compound	symmetry	case	theory	remark	result	measured
zinc-blende ZnS	F-43m	+2.25% shear strain between [001] and [110]	HSE06@PBE	-	computed smallest direct gap 3.347 eV	unstrained ZnS (sphalerite, F-43m): band gap 3.54 eV (298 K)
Na	Im-3m	+0.5% biaxial strain in the (110) plane	DFT-PBEsol	-	density of states within about 0.2 eV of the Fermi level 0.459 states/eV per atom; mean Fermi velocity 10.69 10⁵ m/s; Drude plasma energy (mean over directions) 6.010 eV; resistivity times mean free path, ρλ (mean over directions) 14.04 10⁻¹⁶ Ω m²; energy relative to the unstrained cell 0.023 meV/atom; mean in-plane stress, positive in tension 0.044 GPa	unstrained Na (Im-3m): plasma energy 5.7 eV (by fitting optical data)
cubic RhAl3	Pm-3m, No. 221	-	DFT-PBE	-	elastic constant C44 41.08 GPa; Poisson's ratio (Hill average) 0.354; longitudinal speed of sound in a polycrystal 6.110 km/s; transverse speed of sound in a polycrystal 2.904 km/s; elastic Debye temperature 398.5 K	-
bct indium	-	ε_biax = +1.5% in the (110) plane	DFT-PBEsol	-	density of states within about 0.2 eV of the Fermi level 0.424 states/eV per atom; mean Fermi velocity 15.48 10⁵ m/s; Drude plasma energy (mean over directions) 10.56 eV; resistivity times mean free path, ρλ (mean over directions) 7.221 10⁻¹⁶ Ω m²; mean in-plane stress, positive in tension -0.142 GPa	unstrained In (I4/mmm): plasma energy 10.9 eV (unrestricted Drude plus two-Lorentz fit)
tetragonal RuRhAl2	P4/mmm, No. 123	superlattice with 2/2 periodicity	LDA (VWN)	-	density of states within about 0.4 eV of the Fermi level 0.415 states/eV per atom	-
Cu (copper)	-	ε_biax = +1.6% in the (001) plane	DFT-PBEsol	-	density of states within about 0.2 eV of the Fermi level 0.299 states/eV per atom; mean Fermi velocity 10.84 10⁵ m/s; Drude plasma energy (mean over directions) 9.041 eV; Drude plasma energy (in the basal plane) 9.050 eV; Drude plasma energy (along c) 9.023 eV; resistivity times mean free path, ρλ (mean over directions) 6.569 10⁻¹⁶ Ω m²	unstrained Cu (Fm-3m): plasma energy 8.9 eV, plasma energy 8.4 eV (300 K, infrared Drude fit)
cubic Ir3Si	Pm-3m, No. 221	-	MACE-MPA-0 (machine-learned potential)	-	bulk modulus 341 GPa	-
monoclinic Ga2AlP2As	Cm, No. 8	-	DFT-PBEsol	-	static dielectric constant 12.6	-
tetragonal TiVC2	P4/mmm, No. 123	-	DFT-PBEsol	-	elastic constant C13 122.2 GPa; elastic constant C33 652.1 GPa; elastic constant C44 194.8 GPa; Drude plasma energy (mean over directions) 5.054 eV; Drude plasma energy (in the basal plane) 4.766 eV; Drude plasma energy (along c) 5.586 eV	-
NaCl-type barium sulphide	-	ε_biax = +2% in the (001) plane	GLLB-SC	-	computed band gap 4.41 eV	unstrained BaS (rock salt, Fm-3m): band gap 3.78 eV (indirect)
trigonal ordered Mg0.5Zn0.5S0.5Se0.5	P3m1, No. 156	pressure: 6 GPa	DFT-PBEsol	-	lowest optical phonon at the zone centre (negative if imaginary) 40.10 cm⁻¹; mean lattice thermal conductivity at 300 K 6.240 W/(m K); lattice thermal conductivity across the c axis at 300 K 6.672 W/(m K); lattice thermal conductivity along the c axis at 300 K 5.377 W/(m K); mean lattice thermal conductivity at 300 K with a single isotope of each element 6.443 W/(m K)	-
rhombohedral PbCdSe2	R-3m, No. 166	-	DFT-PBEsol	-	lowest optical phonon at the zone centre (negative if imaginary) 62.30 cm⁻¹	-
rhombohedral ordered Ga0.5Al0.5N	R3m, No. 160	pressure: 1.5 GPa	GW (G0W0 from PBEsol)	-	computed band gap 4.17 eV	-
NaCl-type cesium fluoride	-	ε_biax = -1% in the (001) plane	GLLB-SC	doubtful	hole mass (harmonic mean over directions) 2.209 m_e	-
xenotime-type lutetium orthophosphate	-	-	DFT-HSE06	-	computed smallest direct gap 7.991 eV	band gap 8.27 eV (approximate value)
rock-salt calcium selenide	Fm-3m, No. 225	pressure: 6 GPa	DFT-PBEsol	-	lattice constant a 5.693 Å; density 4.286 g/cm³; mean distance to the nearest neighbour 2.846 Å; shortest distance from Ca to its first shell of neighbours 2.846 Å; longest distance from Ca to its first shell of neighbours 2.846 Å; change in volume -9.042 %	CaSe (Fm-3m) at ambient pressure: density 3.82 g/cm³; CaSe (cF8, Fm-3m) at ambient pressure: a = 5.92 Å
tetragonal AlPb	P4/mmm, No. 123	-	DFT-PBEsol	doubtful	density of states within about 0.4 eV of the Fermi level 0.532 states/eV per atom	-
hexagonal AlWC2	P-6m2, No. 187	-	DFT-PBEsol	-	resistivity at 300 K 8.4 μΩ cm	-
breithauptite (NiSb)	P63/mmc	-1.5% uniaxial strain along [0001]	DFT-PBEsol	-	lattice constant a 3.934 Å; lattice constant c 4.996 Å; density 8.951 g/cm³; mean distance to the nearest neighbour 2.545 Å; shortest distance from Sb to its first shell of neighbours 2.592 Å; longest distance from Sb to its first shell of neighbours 2.592 Å	unstrained NiSb (NiAs type, P63/mmc): a = 3.942, c = 5.155 Å; unstrained NiSb (hexagonal, P63/mmc): density 8.74 g/cm³ (298 K)
antifluorite sodium selenide	-	+1% biaxial strain parallel to (111), zero out-of-plane strain	DFT-r2SCAN	-	energy relative to the unstrained cell 0.427 meV/atom; mean in-plane stress, positive in tension 0.530 GPa	-
NaN3	R-3m	-	DFT (LDA)	without LO-TO splitting	highest zone-center phonon frequency 2220 cm⁻¹	-
ScInN2	P3m1	+3.6% biaxial strain in the (0001) plane	DFT-PBEsol	-	elastic Debye temperature 436.1 K	-
orthorhombic HInO2	Pmn21, No. 31	-	DFT-PBEsol	-	density 6.232 g/cm³; mean distance to the nearest neighbour 1.432 Å; lattice constant a 3.284 Å; lattice constant b 4.542 Å; lattice constant c 5.281 Å; mean distance from the In site to its 6 nearest neighbours 2.184 Å	density 6.25 g/cm³ (X-ray density), a = 3.27, b = 4.56, c = 5.26 Å (diffraction, on the paper's own axes)
antifluorite lithium sulphide	-	-	DFT-r2SCAN	-	hole mass (harmonic mean over directions) 0.741 m_e	-
L12 AuCu3	Pm-3m, No. 221	-	DFT (LDA)	-	volume 12.4 Å³ per atom	volume 13.08 Å³/atom (diffraction)
Pt (platinum)	-	-	DFT-r2SCAN	-	elastic constant C44 57.75 GPa; Drude plasma energy (mean over directions) 8.862 eV; resistivity times mean free path, ρλ (mean over directions) 3.583 10⁻¹⁶ Ω m²; Poisson's ratio (Hill average) 0.411; longitudinal speed of sound in a polycrystal 4.015 km/s; transverse speed of sound in a polycrystal 1.563 km/s	C44 76.5 GPa (single crystal, 300 K), plasma energy 5.15 eV (fcc, optical), Poisson's ratio 0.39, longitudinal speed of sound 4.15 km/s, transverse speed of sound 1.72 km/s
wurtzite MgSe	P63mc	-	DFT-PBEsol	-	volume 26.1 Å³ per atom	-
rock-salt hafnium monocarbide	Fm-3m, No. 225	-	DFT (LDA)	without LO-TO splitting	highest zone-center phonon frequency 460 cm⁻¹	-
cubic Ni3Si (trinickel silicide)	Pm-3m, No. 221	pressure: 1.5 GPa	PET-MAD-S 1.6 (machine-learned potential)	-	volume 10.3 Å³ per atom	-
orthorhombic WGeSi	Fdd2, No. 43	-	revPBE	-	density of states within about 0.2 eV of the Fermi level 0.377 states/eV per atom	-
rhombohedral Au5Ag	R32, No. 155	-	optB86b-vdW	-	volume 17.5 Å³ per atom	-
rhombohedral MgGeN2 (magnesium germanium nitride)	R-3m, No. 166	ε_biax = +1.5% in the (0001) plane	PW91	doubtful	hole mass (harmonic mean over directions) 0.531 m_e	-